Calculated properties

| crystal | space group | case | method | computed widest gap in the density of states around EF [eV] | computed energy of the lowest unoccupied state relative to the highest occupied state [eV] | measured |
|---|---|---|---|---|---|---|
| RbTl3I4 | Cmmm, no. 65 | - | DSH | 3.377 | 3.377 | - |
| delafossite CuGaO2 | - | Pd incorporated on the Cu sublattice (Pd(Cu)), doped with 25% palladium | mTASK | 0.789 | 0.056 | undoped CuGaO2 (R-3m): band gap 2.55 eV (powder, optical absorption) |